Simulation summary

VCo3 intermetallic [Pm-3m, cubic]
functional: PET-OMat-S (machine-learned potential)
volume: 10.9 Å³ per atom
experiment: VCo3 (P6/mmm): volume 11.21 Å³/atom (diffraction)

AlCoNiCu intermetallic [Pmmm, orthorhombic]
functional: DFT (LDA)
remark: doubtful: it relaxed to a cell whose proportions differ from the given one's by over 8%
volume: 10.7 Å³ per atom

ordered NaBr0.5I0.5 [R-3m, rhombohedral], P2/m configuration, 50% heteroatomic pairs
functional: MACE-MPA-0 (machine-learned potential)
volume: 31.2 Å³ per atom

zirconium molybdenum silicide (ZrMoSi) [Pnma, orthorhombic], (100) in-plane biaxial strain of +1%
functional: PET-OMat-S (machine-learned potential)
volume: 17.2 Å³ per atom

Pb2MgSbAs [Cmc21, orthorhombic]
functional: DFT-r2SCAN
volume: 29.6 Å³ per atom

CaZnOTe [P63mc, hexagonal]
functional: TM
volume: 21.0 Å³ per atom

lead germanide (PbGe9) [I-4m2, tetragonal], (100) in-plane biaxial strain of +1%
functional: DFT-r2SCAN
volume: 24.8 Å³ per atom

Rh7Pt intermetallic [Fmm2, orthorhombic]
functional: DFT-PBEsol
volume: 13.7 Å³ per atom

Y5CoAu4 intermetallic [P4/mmm, tetragonal]
functional: DFT-r2SCAN
volume: 22.4 Å³ per atom

PbCl2-type CdF2, (010) in-plane biaxial strain of +3%
functional: DFT-PBEsol
volume: 12.4 Å³ per atom
experiment: unstrained CdF2 (Fm-3m): volume 13.03 Å³/atom (diffraction)

AgCO3 [R-3c, rhombohedral]
functional: CHGNet 0.3.0 (machine-learned potential)
volume: 12.1 Å³ per atom

ordered BaIn0.5Al0.5 [R3m, rhombohedral]
functional: PET-OMat-S (machine-learned potential)
volume: 45.6 Å³ per atom

cerium gold silicide (CeAu6Si2) [P4/mmm, tetragonal]
functional: DFT-PBEsol
volume: 17.8 Å³ per atom

CdSbAs [P3m1, trigonal]
functional: DFT-PBEsol
volume: 24.1 Å³ per atom

Rh2NiCuAl6 [Amm2]
functional: DFT-PBEsol
volume: 13.4 Å³ per atom

B2 PdAl [Pm-3m], +0.8% biaxial strain in the (001) plane
functional: DFT-r2SCAN
remark: doubtful: the k-mesh, or the interpolation on it, may be too coarse
volume: 14.2 Å³ per atom